| Formula | Symmetry | Case | Functional | Remark | Result | expt. |
|---|---|---|---|---|---|---|
| MoNbS4 | #8 | 2D sheet, 1 ML | PBE+D3(BJ) | - | density of states within about 0.2 eV of the Fermi level 0.487 states/eV per atom | - |
| Ge2SbAlTe5 | #156 | neutral Li_i defect, 36-atom cell, μi = μi(pure element) | rVV10 | - | formation energy -0.86 eV | - |
| Mg2SnGeN4 | Pc | - | PET-OMat-S (machine-learned potential) | - | bulk modulus 128 GPa | - |
| WTa | #65 | (010)-oriented surface, 4.6 Å thick layer | PBE | - | mean distance to the nearest neighbour 2.679 Å; distance between the film's outermost nuclei 2.314 Å; shortest distance between two atoms 2.565 Å | - |
| rutile GeO2 | #136 | - | PBE | - | formation energy -1.58 eV per atom | formation enthalpy -580.1 kJ/mol, or -2.004 eV/atom (298.15 K) |
| Al2NP | #160 | (11-20)-oriented surface, 8.6 Å thick layer | PW91 | - | surface energy 0.53 J/m² | - |
| BaCu2Ga | R-3m | (11-20) surface, 4.3 Å film | r2SCAN+D3(BJ) | doubtful: it includes the strain energy of another functional's geometry | surface energy 0.99 J/m² | - |
| Sn2Ge3Se2S3 | #8 | - | PBEsol | - | formation energy -0.32 eV per atom | - |
| Al6Cu2NiCo | #156 | - | PBEsol | without LO-TO splitting | highest zone-center phonon frequency 377 cm⁻¹ | - |
| NiSi | Pmmn | neutral Si-on-Ni antisite, 32-atom cell, Ni-rich | optB88-vdW | doubtful: it includes the strain energy of another functional's geometry | formation energy 4.44 eV | - |
| In7As6Sb | #160 | Hg_In defect (site 1 of 7), Hg doping level: 14.3% | r2SCAN | doubtful | net spin moment of the cell 0.228 μB; largest spin moment on one atom 0.106 μB | - |
| Fe4Li4P2SbAs | #107 | - | PBEsol | - | density 4.914 g/cm³; mean distance to the nearest neighbour 2.399 Å; lattice constant a 5.315 Å; lattice constant c 12.20 Å; mean distance from As to its 4 nearest neighbours 2.331 Å; mean distance from Sb to its 4 nearest neighbours 2.475 Å | - |
| PbGe7 | Pmm2 | As substituting for Ge (site 4 of 5), 1 in 28 | r2SCAN | - | lattice constant a 4.109 Å; lattice constant b 8.327 Å; lattice constant c 5.869 Å; mean distance from the doped site to its 4 nearest neighbours 2.634 Å; change in volume per atom 0.896 % | - |
| SnAlCu3Ag3 | #6 | Zn_Cu defect (site 1 of 3), substitution level 1/12 | PBEsol | - | density of states within about 0.4 eV of the Fermi level 0.272 states/eV per atom | - |
| ordered Ta0.5Nb0.5N | #187 | (11-20)-oriented surface, 8.9 Å thick layer | PBEsol | - | mean distance to the nearest neighbour 2.102 Å; distance between the film's outermost nuclei 7.339 Å; shortest distance between two atoms 2.001 Å | - |
| BCT-ZnO | - | neutral V_O defect, 32-site supercell | LDA | - | mean outward shift of the defect site's first shell of neighbours -0.212 Å; largest shift of a host atom 0.238 Å | - |